K6O2S (No. 162), at 1.5 gigapascals | SG4 (remark: without LO-TO splitting) | ω_max(Γ) 312 cm⁻¹
CdPb3Sn2S6 (Pm) | GGA-PBEsol | avg. distance from Pb to its 6 NNs 2.928 Å | avg. distance from Cd to its 6 NNs 2.794 Å
diamond-cubic Ge (Fd-3m) | Tersoff (force field) | volume 23 Å³/atom [lab value: volume = 22.64 Å³/atom (298 K, diffraction)]
BaCu2GeSe4 (No. 23) | GGA-PBEsol (remark: without LO-TO splitting) | ω_max(Γ) 279 cm⁻¹
TiAg (P-6m2), 3 + 3 superlattice | r²SCAN | ρ(300 K) 71 μΩ cm
CoSi2 (No. 140), at 4.5 gigapascals | GFN1-xTB (tight binding) | volume 13 Å³/atom [lab value: CoSi2 (Fm-3m) at ambient pressure: volume = 12.87 Å³/atom (diffraction)]
Rb2SnSrTe4 (No. 121) | PET-MAD-S 1.6 (machine-learned potential) | bulk modulus 16 GPa
CoCN2 (P63/mmc) | HSE (remark: doubtful: the cells may be in different spin or electronic states, so their differences needn't come from the stated change) | computed band gap E_g 0.0 eV
BaAcGaO4 (I4mm) | r²SCAN | volume 15 Å³/atom
2H-NbS2, uniaxial strain ∥ [11-20]: +3%, transverse dimensions constant | r2SCAN+D3(BJ) | computed band gap E_g 0.0 eV [lab value: unstrained NbS2 (2H, P63/mmc): band gap = 0 eV (a metal, no gap)]
AlMnPtRh (No. 216) | PBEsol+SOC | average DOS within approximately ±0.2 eV of the Fermi level 0.509 states/eV per atom | largest single-site spin moment (m_max) 3.675 μB | maximum on-site orbital magnetic moment (absolute value) 0.038 μB
NbRh2Hg (I4/mmm) | SevenNet-l3i5 (machine-learned potential) (remark: doubtful: it relaxed to a cell whose proportions differ from the given one's by over 8%) | bulk modulus 189 GPa
CuLuSi (No. 194) | GGA-PBEsol (remark: without LO-TO splitting) | ω_max(Γ) 354 cm⁻¹
GaAlN2 (R-3m), +0.8% uniaxial strain along [11-20] | PET-OMat-S (machine-learned potential) | lattice thermal conductivity (κ_xx + κ_yy + κ_zz)/3 at 300 K 12.41 W m⁻¹ K⁻¹ | lattice contribution to the thermal conductivity normal to the c axis at 300 K 12.68 W m⁻¹ K⁻¹ | c-axis component of the lattice thermal conductivity tensor at 300 K 11.88 W m⁻¹ K⁻¹ | average lattice thermal conductivity of the isotopically pure crystal at 300 K 12.47 W m⁻¹ K⁻¹
CdZr2Al (P4/mmm) | BEEF-vdW (remark: without LO-TO splitting) | ω_max(Γ) 312 cm⁻¹
CoNbPtSi2 (No. 119) | GGA-PBEsol | stiffness matrix element C33 374.0 GPa | stiffness matrix element C44 55.82 GPa | VRH Poisson's ratio 0.340 | longitudinal wave velocity of the polycrystalline aggregate 5.770 km s⁻¹ | v_t (polycrystal) 2.838 km s⁻¹ | θ_D from the mean sound velocity 395.3 K
N2Ru (No. 58), at 6 gigapascals | PBEsol+DMFT | largest long-lived d-shell local moment in the paramagnetic state 0.118 μB | largest instantaneous d-shell magnetic moment 1.462 μB | quasiparticle mass renormalization 1.170
V4SnB2Se (P-6m2) | HSE (remark: doubtful: it includes the strain energy of another functional's geometry) | enthalpy of formation -0.5 eV/atom
CaZr2Ir2 (I4/mmm), -1.5% biaxial strain in the (001) plane | LAK | volume 23 Å³/atom
LiRhS2 (P-3m1) | GGA-PBEsol | frequency of the lowest Γ-point optical mode (negative values denote imaginary frequencies) 194.5 cm⁻¹
La2SbSe (No. 12) | r²SCAN | volume 32 Å³/atom
K2S2SbScTe2 (No. 10) | r²SCAN (remark: doubtful) | reciprocal of the direction-averaged inverse hole effective mass 0.479 m0
AlB3GaN5 (No. 160) | HSE | computed E_g (direct) 4.819 eV | reciprocal of the direction-averaged inverse hole effective mass 0.912 m0 | Voigt–Reuss–Hill shear modulus 175.0 GPa | modulus of elasticity (Hill average) 435.4 GPa | stiffness matrix element C11 512.8 GPa | stiffness matrix element C12 175.8 GPa
MgCdVO4 (Cm) | HSE12 (remark: doubtful) | CBM effective mass 1.38 m0
AlAs2GaIn2PSb (No. 8) | HSE | reciprocal of the direction-averaged inverse hole effective mass 0.140 m0 | energy relative to the composition-weighted average of In2GaAlAs3P and In2GaAlSb3P in their Cm forms 19.93 meV per atom
BiCsS2 (No. 166) | MACE-MPA-0 (machine-learned potential) (remark: without LO-TO splitting) | ω_max(Γ) 232 cm⁻¹
Ga2STe (No. 186), (0001) plane strained biaxially by +1.6% | rVV10 | frequency of the lowest Γ-point optical mode (negative values denote imaginary frequencies) 17.13 cm⁻¹
AsGa (No. 136) | GGA-PBEsol | highest Γ-point phonon frequency of the simulation cell 279.5 cm⁻¹
LaS2Sc (No. 123), lattice fixed to that of LaYS2 | rev-vdW-DF2 | average DOS within approximately ±0.2 eV of the Fermi level 0.730 states/eV per atom | Fermi velocity averaged over the Fermi surface 5.035 10⁵ m/s
H2RbSi (No. 5) | r2SCAN+D3(BJ)-ATM | frequency of the lowest Γ-point optical mode (negative values denote imaginary frequencies) 59.14 cm⁻¹ | one-third of the trace of the high-frequency dielectric tensor 3.239 | static refractive index n(0) averaged over directions 1.800
Ba2GaSi3 (No. 25) | GGA-PBEsol (remark: without LO-TO splitting) | ω_max(Γ) 423 cm⁻¹
GaHf2Sb3 (No. 115), at 4.5 gigapascals | GGA-PBEsol (remark: without LO-TO splitting) | ω_max(Γ) 218 cm⁻¹